Calculated properties

DFT-PBEsol run on trigonal Au-Ag compound Au7Ag2 (space group P-31m) finished: volume = 16.9 Å³/atom
DFT-r2SCAN run on CaPtGa (space group P-6m2), (11-20) surface, 4.3 Å film finished: surface energy σ = 0.97 J/m2
r2SCAN+D3(BJ) run on orthorhombic ZrGeSSe3 (space group Cmc2_1), Sc substituting for Zr (Sc_Zr), 1 out of 6 finished: a-axis lattice constant = 3.700 Å, unit cell dimension b = 14.79 Å, cell parameter along the c axis = 10.44 Å, mean distance between the dopant and its 8 nearest neighbours = 2.748 Å, lattice volume change on a per-atom basis = -0.493 %
BEEF-vdW run on (10-10)-oriented hexagonal Ca-Rh-Zn compound Ca2RhZn3 surface (space group P6_3/mmc), 13.8 Å thin film finished: workfunction = 2.84 eV
DFT-HSE06 run on (311)-oriented L12 trinickel silicide surface, 6.3 Å thin film finished: density of states within about 0.2 eV of the Fermi energy = 0.409 states/eV per atom
DFT (LDA) run on orthorhombic Ag-Cu-Al compound AgCu3Al12 (space group Fmmm), Au substituting for Cu (Au_Cu) (next to 4 Ag and 8 Al), 1 out of 6 finished: density of states within about 0.4 eV of the Fermi energy = 0.291 states/eV per atom
DFT-PBEsol run on tetragonal scandium zirconium nitride (Sc4ZrN4) (space group I4/m), neutral vacancy on the Zr sublattice (V_Zr), 36-atom supercell, referenced to the pure elements finished: formation enthalpy = 3.72 eV
HSEsol run on monoclinic scandium niobate (space group C2/c) finished: computed Eg (direct) = 5.068 eV; vs observed: ScNbO4 (monoclinic wolframite-type, P2/c): band gap 4.8 eV (powder, UV-vis diffuse reflectance)